DFT results

formula & symmetry & system & observed & theory & remark & result \\
\hline
strontium plumbate & Pm$\bar{3}$m & - & SrPbO3 (Pnma): volume 14.54 Å³/atom (diffraction) & LAK & - & V/N 15.6 Å³/atom \\
Th$_2$Au & I4/mcm & - & - & GGA-PBEsol & - & frequency of the lowest Γ-point optical mode (negative values denote imaginary frequencies) 42.55 cm^-1 \\
WSSe & P3m1 & - & - & GFN1-xTB (tight binding) & - & hole effective mass m$_h$* harmonically averaged over directions 0.772 mₑ \\
Mn3GaN & Pm-3m & - & - & r²SCAN & - & net spin moment 1.71 μB per atom \\
Sc$_2$Ge$_2$Te$_5$ & P$\bar{3}$m1 & +2% biaxial strain in the (0001) plane & - & rev-vdW-DF2 & - & strain energy E$_s$ 5.887 meV/atom; average in-plane normal stress (+ tensile, − compressive) 1.596 GPa \\
LiPt$_6$Zn & P4/mmm & - & - & PET-OMAD-S (machine-learned potential) & - & frequency of the lowest Γ-point optical mode (negative values denote imaginary frequencies) 75.16 cm^-1 \\
ordered Hf$_{0.5}$Zr$_{0.5}$C & P4/mmm & - & - & r²SCAN & - & density of states N(E) averaged over approximately E$_F$ ± 0.2 eV 0.118 states/eV per atom \\
Ti2O3 & R-3m & at 3 GPa & Ti2O3 (R-3c) at ambient pressure: volume 10.44 Å³/atom (diffraction) & GFN1-xTB (tight binding) & doubtful: it relaxed to a cell whose proportions differ from the given one's by over 8% & V/N 18.4 Å³/atom \\
WNbS$_3$Te & P$\bar{6}$m2 & -2.4% uniaxial strain along [11-20] & - & PBE+D3(BJ) & - & avg. transverse strain ε$_T$ 0.566 % \\
Al$_3$RhN & Pm$\bar{3}$m & - & - & GGA-PBE & - & V/N 12.4 Å³/atom \\
ordered Hf$_{0.5}$Ti$_{0.5}$O$_2$ & I4$_1$md & +2.25% biaxial strain in the (001) plane, other dimensions held & - & HSE & - & computed minimum direct band gap 4.035 eV \\
NaMn$_2$InTe$_4$ & I$\bar{4}$2m & +4.5% uniaxial strain along [110] & - & GGA-PBEsol & - & computed VBM–CBM gap 1.02 eV \\
iron mononitride & P6$_3$/mmc & - & - & r2SCAN+rVV10 & - & density of states N(E) averaged over approximately E$_F$ ± 0.2 eV 0.467 states/eV per atom; average v$_F$ 4.264 10⁵ m/s; spin polarisation in the vicinity of the Fermi level -26.49 %; max. atomic spin moment m$_s$ 1.785 Bohr magnetons \\
WTe2 & - & sheet & - & r2SCAN+rVV10 & - & in-plane ⟨Y$_{2D}$⟩ 95.27 N/m \\
ordered Si$_{0.5}$Sn$_{0.5}$ & P3m1 & -2% biaxial strain in the (11-20) plane & - & GGA-PBEsol & - & density of states N(E) averaged over approximately E$_F$ ± 0.2 eV 0.171 states/eV per atom; strain energy E$_s$ 6.963 meV/atom; average in-plane normal stress (+ tensile, − compressive) -2.128 GPa \\
LiHg & R-3m & - & - & GGA-PBEsol & - & density of states N(E) averaged over approximately E$_F$ ± 0.2 eV 0.320 states/eV per atom \\
ordered In$_{0.75}$Ga$_{0.25}$Se$_{0.75}$S$_{0.25}$ & - & two-dimensional crystal, +2.4% biaxial strain in its plane & - & GGA-PBE & - & ionisation energy 5.90 eV \\
GeO2 & R32 & - & GeO2 (rutile type, P42/mnm): bulk modulus 265 GPa (K' fixed at 4, high-pressure X-ray diffraction) & rigid-ion Morse (force field) & - & bulk modulus 51 GPa \\
ordered BaZr$_{0.5}$Ti$_{0.5}$O$_3$ & Fm$\bar{3}$m & +0.8% biaxial strain in the (110) plane & - & rigid-ion Morse (force field) & - & strain energy E$_s$ 1.761 meV/atom; average in-plane normal stress (+ tensile, − compressive) 2.543 GPa \\
L12 lanthanum tristannide & Pm$\bar{3}$m & +2.25% uniaxial strain along [001], other dimensions held & - & r²SCAN & - & strain energy E$_s$ 3.161 meV/atom; axial stress under uniaxial loading (tensile positive) 1.614 GPa \\
ordered YSc$_{0.5}$In$_{0.5}$N$_2$ & Pmmm & - & - & GGA-PBEsol & - & hole effective mass m$_h$* harmonically averaged over directions 0.329 mₑ \\
K$_2$MnPI & Ima2 & - & - & MACE-MPA-0 (machine-learned potential) & not the ground state & formation energy per atom -0.57 eV per atom \\
CdTeMoO$_6$ & - & two-dimensional crystal, +1% biaxial strain in its plane & - & GGA-PBE & - & ionisation energy 7.75 eV \\
Na2O & Fm-3m & +2.4% uniaxial strain along [111] & - & r²SCAN & - & frequency of the lowest Γ-point optical mode (negative values denote imaginary frequencies) 240.5 cm^-1; average high-frequency dielectric constant 2.873; polarization-averaged long-wavelength refractive index 1.695 \\